First-principles data

Measurements on Cd2CaSb2 (P-3m1) at ambient pressure find a thermal conductivity of 1.06 W/(m K) (295 K, less the electrons' part, measured total less a negligible Wiedemann-Franz part). When trigonal Cd2CaSb2 in P-3m1 (under an applied pressure of 4 GPa) is calculated with r²SCAN (remark: doubtful), the direction-averaged optical dielectric constant is 13.24, the κl,avg (300 K) is 2.912 W/m-K, the κph(300 K) perpendicular to the c axis is 3.030 W/m-K, the c-axis lattice thermal conductivity at 300 K is 2.673 W/m-K, the Tr(κL)/3 at 300 K with zero isotopic mass variance is 2.929 W/m-K and the direction-averaged n(0) is 3.638.
We ran PET-OMAD-S (machine-learned potential) on tetragonal Ga5In2P7 in I-4m2 and found that its volume is 22 Å³/atom.